Simulation summary

| formula | symmetry | system | method | remark | result | experiment |
|---|---|---|---|---|---|---|
| rock-salt SrSe | Fm-3m | - | DFT (PBE) | - | conduction-band effective mass 0.36 m_0 | - |
| GaP | - | under an applied pressure of 1 GPa | PBE+D3 | doubtful | conduction-band effective mass 0.32 m_0 | GaP (F-43m): electron mass 0.25 m_e (n-type, cyclotron mass, B along [100], pulsed-field cyclotron resonance) |
| fcc Ti | - | - | DFT (PBEsol) | - | electronic density of states near the Fermi level (within about 0.2 eV) 1.654 states/eV per atom; mean Fermi velocity ⟨v_F⟩ 3.551 10⁵ m/s; polarization-averaged intraband plasma energy 6.029 eV; ⟨ρλ⟩ (orientational average) 5.262 10⁻¹⁶ Ω m²; energy relative to hcp 56.55 meV per atom | Ti (P63/mmc): plasma energy 2.52 eV (Drude fit by eye to infrared optical constants) |
| ZnGeN₂ | R-3m | - | HSE06@PBE | - | calculated E_g 1.8 eV | ZnGeN2 (Pna21): band gap 3.2 eV (powder, diffuse reflectance at room temperature) |